Calculations on monoclinic SnNiZr2 (P21/m) with MACE-MPA-0 (machine-learned potential) yield a lowest optical phonon frequency at Γ (imaginary shown as negative) of 62.58 cm-1. With GGA-PBEsol, we obtain for Hf2ZrS6 (Cm) (+1% uniaxial strain along [100]) (remark: doubtful) an orientationally averaged electronic relative permittivity ε_r,∞ of 11.03 and a zero-frequency electronic refractive index (directional average) of 3.321. With BEEF-vdW, we obtain for tetragonal ZnRb2GeSe4 (I-42m) (-3% biaxial strain in the (100) plane) a strain energy per atom of 9.778 meV per atom and an average of the two in-plane principal stresses (tension taken as positive) of -1.751 GPa. Calculations on orthorhombic Zn5MgO6 (C222) with r2SCAN+D3(BJ)-ATM yield a theoretical E_gap of 1.58 eV. Calculations on monoclinic CdLiNaO2 (C2/m) with GGA-PBEsol yield an effective mass of electrons of 0.31 mₑ. Calculations on NbRhGe (F-43m) with revM11 yield a theoretical E_g (direct) of 6.377 eV. With PET-OMAD-S (machine-learned potential), we obtain for tetragonal calcium thioaluminate (CaAl2S4) (I422) an atomic volume of 21.2 Å³ per atom. With HSE06, we obtain for rhombohedral CuIrBa2 (R3m) (remark: doubtful: it includes the strain energy of another functional's geometry) an E_form of -0.15 eV atom⁻¹. Experimentally, Ni (Fm-3m) has an ordered moment of 0.6 μB (for Ni, reduced to saturation at 0 K). Calculations on hcp nickel with GGA-PBEsol yield a density of states within about 0.2 eV of the Fermi energy of 1.980 states/eV per atom, an average Fermi velocity of 2.002 10⁵ m/s, a spin polarization around the Fermi energy of -82.94 % and a max. atomic spin moment m_s of 0.671 μ_B. With GGA-PBEsol, we obtain for rhombohedral YLi2RbCl6 (R-3) (at 2 GPa) a lowest optical phonon frequency at Γ (imaginary shown as negative) of 53.86 cm-1, an orientationally averaged electronic relative permittivity ε_r,∞ of 2.742, a zero-frequency electronic refractive index (directional average) of 1.656 and an optical birefringence (extraordinary minus ordinary) of -0.098. With PET-MAD-S 1.6+D3(BJ) (machine-learned potential), we obtain for trigonal AsSeCl (P3m1) a compression modulus of 30 GPa. Calculations on LiCu2Ge (Fm-3m) with r²SCAN yield a density of states within about 0.2 eV of the Fermi energy of 0.225 states/eV per atom, an average Fermi velocity of 11.04 10⁵ m/s, an unscreened plasma energy averaged over polarisation directions of 7.682 eV and a (ρλ)_avg over directions of 9.414 10⁻¹⁶ Ω m². Calculations on bcc sodium (-0.75% biaxial strain in the (111) plane) with HSE06 yield a density of states within about 0.2 eV of the Fermi energy of 0.403 states/eV per atom and an average Fermi velocity of 12.23 10⁵ m/s. With GGA-PBEsol, we obtain for hexagonal tantalum nitride (TaN) (P-62m) (+1.6% biaxial strain in the (0001) plane, other dimensions held) a lowest optical phonon frequency at Γ (imaginary shown as negative) of 144.1 cm-1. With GGA-PBEsol, we obtain for tetragonal CaSrS2 (P4/mmm) (+3% biaxial strain in the (001) plane) a strain energy per atom of 16.85 meV per atom and an average of the two in-plane principal stresses (tension taken as positive) of 3.575 GPa. Calculations on orthorhombic AlKS2 (Ama2) with LDA yield an effective mass of electrons of 0.35 mₑ. With HLE17, we obtain for NaGeH3 (R3m) a theoretical E_gap of 3.47 eV. With GGA-PBEsol, we obtain for beta-rubidium silanide (remark: without LO-TO splitting) a highest Γ-point phonon frequency of 1867 cm-1. Calculations on L1₁-ordered CuPt (at 6 GPa) with r²SCAN yield a density of states within about 0.2 eV of the Fermi energy of 0.381 states/eV per atom and an average Fermi velocity of 8.144 10⁵ m/s. Calculations on tetragonal BeNaSb (P4/nmm) with PET-OMat-S+D3(BJ) (machine-learned potential) yield a compression modulus of 43 GPa. With r²SCAN, we obtain for orthorhombic Lu3MgO (Pmmm) a ρ_calc of 8.830 g/cm^3, an average nearest-neighbor distance of 2.535 Å, a cell length a of 3.465 Å, a length of lattice vector b of 4.568 Å, a c of 6.715 Å and a ⟨d_NN⟩ (Lu site, 2-fold coordination) of 2.350 Å. With GGA-PBEsol, we obtain for orthorhombic GaIn2Sb3 (Imm2) a VRH shear modulus G of 23.18 GPa, a VRH-averaged elastic modulus E of 59.41 GPa, a VRH Poisson's ratio of 0.281, an empirical Vickers hardness estimate of 3.501 GPa, a longitudinal wave speed c_L in a polycrystal of 3.669 km s⁻¹ and an aggregate shear-wave velocity V_S of 2.024 km s⁻¹. With GGA-PBEsol, we obtain for VMo2Co9 (P-3m1) a density of states within about 0.4 eV of the Fermi energy of 0.951 states/eV per atom, a VRH shear modulus G of 163.2 GPa, a VRH-averaged elastic modulus E of 411.9 GPa, a maximum phonon frequency at Γ (simulation cell) of 300.2 cm-1, an E_mix (ref. VCo3 and MoCo3, both Pm-3m) of -0.344 meV per atom and a VRH Poisson's ratio of 0.262. With r²SCAN, we obtain for tetragonal MgNaRbCl4 (I4mm) (remark: without LO-TO splitting) a highest Γ-point phonon frequency of 304 cm-1. Calculations on orthorhombic K3H2F (Immm) (at 1.5 GPa) with optB88-vdW (remark: without LO-TO splitting) yield a highest Γ-point phonon frequency of 773 cm-1. Calculations on Nb2W3Al (R-3m) with HSE06 yield an E_form of -0.06 eV atom⁻¹. Calculations on orthorhombic Al5N2Sb3 (Imm2) with GGA-PBEsol yield a density of states within about 0.2 eV of the Fermi energy of 0.255 states/eV per atom. Calculations on monoclinic PtPd2NiV8 (C2/m) with vdW-DF2 yield a density of states within about 0.4 eV of the Fermi energy of 1.186 states/eV per atom and an E_mix (ref. V4NiPd and V4PdPt, both Cmmm) of 4.083 meV per atom. With GFN1-xTB (tight binding), we obtain for NbS2 (R-3m) (-0.5% biaxial strain in the (0001) plane) a density of states within about 0.2 eV of the Fermi energy of 1.064 states/eV per atom, an average Fermi velocity of 2.021 10⁵ m/s, a strain energy per atom of 0.099 meV per atom and an average of the two in-plane principal stresses (tension taken as positive) of -0.477 GPa. With GFN1-xTB (tight binding), we obtain for orthorhombic Al2In2NP3 (Amm2) (-4.5% biaxial strain in the (001) plane, other dimensions held) (remark: without LO-TO splitting) a highest Γ-point phonon frequency of 487 cm-1. With HSE06, we obtain for cubic AcSCl (F-43m) (-1% biaxial strain in the (111) plane) a lowest optical phonon frequency at Γ (imaginary shown as negative) of 150.4 cm-1. Calculations on orthorhombic Sc3SiTe2 (Immm) with SCAN yield a density of states within about 0.2 eV of the Fermi energy of 0.394 states/eV per atom.